DFT results

| compound | space group | system | theory | remark | result | observed |
|---|---|---|---|---|---|---|
| germanium disulphide | P41212, no. 92 | - | OFR2 | - | volume 23.1 Å³/atom | GeS2 (I-42d): volume 22.88 Å³/atom (diffraction) |
| Ba1 Na2 S2 | P-3m1, no. 164 | - | DFT (r2SCAN) | - | electron effective mass 0.68 m_e | - |
| LuGeBi | Cmcm | on the lattice of YGeBi | DFT (PBEsol) | - | density of states within about 0.2 eV of the Fermi level 0.376 states/eV per atom | - |
| BaAg2Al3 | P6/mmm | - | hybrid DFT (HSE06) | - | theoretical band gap 0.00 eV | - |
| BeScAlSe4 | I-4 | - | hybrid DFT (HSE06) | - | theoretical band gap 3.01 eV | - |
| In3GaPAs3 | Amm2 | - | DFT (LDA) | - | formation energy -0.21 eV/atom | - |
| Hf3 S2 Se1 Te3 | R3, no. 146 | -3% equibiaxial strain in (0001) | rVV10 | without LO-TO splitting | highest zone-center phonon 284 cm-1 | - |
| MoWS6 | C2/m | - | DFT (PBEsol) | - | theoretical band gap 0.00 eV | - |
| Bi7 In8 P1 | F-43m, no. 216 | - | PET-OMat-S (machine-learned potential) | metallic, and in good metals electrons carry most of the heat; the lattice part leaves out scattering by electrons, so may be too high | mean lattice thermal conductivity at 300 K 1.479 W/(m K); mean lattice thermal conductivity at 300 K with a single isotope of each element 1.479 W/(m K) | - |
| Au3 Sn4 | C2/m, no. 12 | - | DFT (r2SCAN) | - | bulk modulus 79 GPa | - |
| CuInTe2 | I-42d | - | DFT (r2SCAN) | - | lowest optical phonon at the zone centre (negative if imaginary) 51.25 cm⁻¹ | - |
| ordered Ga0.2Al0.8N | I-4, no. 82 | - | DFT (r2SCAN) | doubtful | electron effective mass 0.38 m_e | - |